First-principles data

ZnC2S4 (space group No. 14), -1.5% axial strain in the [001] direction
functional: r²SCAN+D3(BJ)
a: 6.287 angstrom
lattice parameter b: 6.132 angstrom
c: 7.465 angstrom
theoretical density: 2.825 g/cm^3
average nearest-neighbour interatomic distance: 1.724 angstrom
shortest S–neighbor distance in the first coordination shell: 1.675 angstrom

ordered Hf0.5Ti0.5Ge0.5Si1.5 (space group No. 5), (001) in-plane biaxial strain of +1.2%
functional: PBE
a: 5.049 angstrom
lattice parameter b: 8.658 angstrom
c: 5.071 angstrom
theoretical density: 6.618 g/cm^3
average nearest-neighbour interatomic distance: 2.623 angstrom
shortest Ge–neighbor distance in the first coordination shell: 2.614 angstrom

HfCl4 (space group No. 13)
functional: PBE+D3(BJ)
a: 6.288 angstrom
lattice parameter b: 7.340 angstrom
c: 6.176 angstrom
theoretical density: 3.942 g/cm^3
average nearest-neighbour interatomic distance: 2.384 angstrom
β angle of the conventional unit cell: 108.8 °
experimental value: a = 6.327, b = 7.377, c = 6.2 Å (diffraction, on the paper's own axes), density = 3.9 g/cm³

Ti3NbSi2Ge2 (space group No. 47), at p = 16 GPa
functional: r²SCAN
a: 3.537 angstrom
lattice parameter b: 4.280 angstrom
c: 7.436 angstrom
theoretical density: 6.460 g/cm^3
average nearest-neighbour interatomic distance: 2.555 angstrom

ordered Cd0.5Zn0.5S0.5Se0.5 (space group No. 156), -1.2% axial strain in the [0001] direction
functional: LDA
a: 4.016 angstrom
c: 19.55 angstrom
theoretical density: 5.269 g/cm^3
average nearest-neighbour interatomic distance: 2.397 angstrom
shortest Zn–neighbor distance in the first coordination shell: 2.287 angstrom
longest Zn–X distance (X = first-shell neighbor): 2.439 angstrom

BePr3PSe4 (space group P-43m)
functional: PBEsol
a: 6.196 angstrom
theoretical density: 5.435 g/cm^3
average nearest-neighbour interatomic distance: 2.514 angstrom
shortest Be–neighbor distance in the first coordination shell: 2.169 angstrom
longest Be–X distance (X = first-shell neighbor): 2.169 angstrom

VReS4 (space group No. 187), (0001) in-plane biaxial strain of +1.5%
functional: PBE+D3(BJ)
a: 3.180 angstrom
c: 11.38 angstrom
theoretical density: 6.090 g/cm^3
average nearest-neighbour interatomic distance: 2.367 angstrom
shortest Re–neighbor distance in the first coordination shell: 2.390 angstrom
longest Re–X distance (X = first-shell neighbor): 2.390 angstrom

B3P2Sb (space group No. 44)
functional: PBE
a: 3.371 angstrom
lattice parameter b: 10.13 angstrom
c: 4.798 angstrom
theoretical density: 4.381 g/cm^3
average nearest-neighbour interatomic distance: 2.006 angstrom

CuIn2GeO6 (space group No. 187), (11-20) in-plane biaxial strain of +1.5%
functional: LDA
a: 3.417 angstrom
c: 11.56 angstrom
theoretical density: 6.676 g/cm^3
average nearest-neighbour interatomic distance: 1.937 angstrom
shortest In–neighbor distance in the first coordination shell: 2.093 angstrom
longest In–X distance (X = first-shell neighbor): 2.380 angstrom

Pd8Pb3Si (space group P-6m2), at 4 GPa
functional: r²SCAN
a: 4.497 angstrom
c: 11.52 angstrom
theoretical density: 12.35 g/cm^3
average nearest-neighbour interatomic distance: 2.612 angstrom
shortest Pb–neighbor distance in the first coordination shell: 2.597 angstrom
longest Pb–X distance (X = first-shell neighbor): 3.066 angstrom

ZrMoIr2Si2 (space group No. 26), at p = 2 GPa
functional: r²SCAN
a: 3.842 angstrom
lattice parameter b: 7.260 angstrom
c: 6.424 angstrom
theoretical density: 11.63 g/cm^3
average nearest-neighbour interatomic distance: 2.479 angstrom
shortest Zr–neighbor distance in the first coordination shell: 2.724 angstrom

RuCoNiSi6 (space group No. 107)
functional: PBEsol
a: 3.790 angstrom
c: 16.74 angstrom
theoretical density: 5.347 g/cm^3
average nearest-neighbour interatomic distance: 2.322 angstrom

ordered In0.4Al0.6N (space group No. 160), (0001) in-plane biaxial strain of -1%
functional: PBEsol
a: 3.225 angstrom
c: 40.66 angstrom
theoretical density: 5.178 g/cm^3
average nearest-neighbour interatomic distance: 1.927 angstrom
shortest Al–neighbor distance in the first coordination shell: 1.856 angstrom
longest Al–X distance (X = first-shell neighbor): 1.957 angstrom

ordered In0.375Ga0.625N (space group No. 156)
functional: r²SCAN
a: 3.317 angstrom
c: 21.77 angstrom
theoretical density: 6.443 g/cm^3
average nearest-neighbour interatomic distance: 1.988 angstrom

BeZnSTe (space group No. 8), (001) in-plane biaxial strain of -0.8%
functional: r²SCAN
a: 12.59 angstrom
lattice parameter b: 3.871 angstrom
c: 6.863 angstrom
theoretical density: 4.713 g/cm^3
average nearest-neighbour interatomic distance: 2.260 angstrom
shortest S–neighbor distance in the first coordination shell: 2.113 angstrom

Ga2NP (space group No. 156), (0001) in-plane biaxial strain of -3.6%
functional: PBEsol
a: 3.376 angstrom
c: 5.946 angstrom
theoretical density: 5.216 g/cm^3
average nearest-neighbour interatomic distance: 2.039 angstrom
shortest P–neighbor distance in the first coordination shell: 2.225 angstrom
longest P–X distance (X = first-shell neighbor): 2.352 angstrom

Al7As4Sb3 (space group No. 160), (0001) in-plane biaxial strain of -3%
functional: PBE
a: 4.079 angstrom
c: 73.34 angstrom
theoretical density: 4.024 g/cm^3
average nearest-neighbour interatomic distance: 2.515 angstrom
shortest Al–neighbor distance in the first coordination shell: 2.478 angstrom
longest Al–X distance (X = first-shell neighbor): 2.680 angstrom

TiCoGe (space group P-62m)
functional: PBEsol
a: 6.087 angstrom
c: 3.720 angstrom
theoretical density: 7.487 g/cm^3
average nearest-neighbour interatomic distance: 2.438 angstrom
shortest Ti–neighbor distance in the first coordination shell: 2.592 angstrom
longest Ti–X distance (X = first-shell neighbor): 3.127 angstrom
experimental value: a = 6.222, c = 3.727 Å (Fe2P type, hexagonal, X-ray diffraction)

Na2Bi2Fe2O7 (space group No. 164)
functional: PBE+U
a: 5.965 angstrom
c: 8.019 angstrom

Ru2PdNiSi2 (space group No. 187)
functional: PBE
a: 4.054 angstrom
c: 5.498 angstrom
theoretical density: 8.983 g/cm^3
average nearest-neighbour interatomic distance: 2.433 angstrom

SnPtS2Se2 (space group No. 6), at p = 2 GPa
functional: PBE+D3(BJ)
a: 5.123 angstrom
lattice parameter b: 3.716 angstrom
c: 6.390 angstrom
theoretical density: 7.314 g/cm^3
average nearest-neighbour interatomic distance: 2.476 angstrom
shortest S–neighbor distance in the first coordination shell: 2.428 angstrom

Cu2InGaO4 (space group P-3m1), at 6 GPa
functional: PBEsol
a: 3.079 angstrom
c: 11.51 angstrom
theoretical density: 6.603 g/cm^3
average nearest-neighbour interatomic distance: 1.881 angstrom
shortest Ga–neighbor distance in the first coordination shell: 2.018 angstrom
longest Ga–X distance (X = first-shell neighbor): 2.018 angstrom

ordered NbAs0.5P0.5 (space group No. 8), -1% axial strain in the [001] direction
functional: PBEsol
a: 11.94 angstrom
lattice parameter b: 3.397 angstrom
c: 10.02 angstrom
theoretical density: 7.442 g/cm^3
average nearest-neighbour interatomic distance: 2.534 angstrom
shortest As–neighbor distance in the first coordination shell: 2.577 angstrom

H2InFeO4 (space group No. 6)
functional: PBEsol
a: 3.229 angstrom
lattice parameter b: 3.875 angstrom
c: 6.461 angstrom
theoretical density: 5.021 g/cm^3
average nearest-neighbour interatomic distance: 1.597 angstrom
β angle of the conventional unit cell: 104.5 °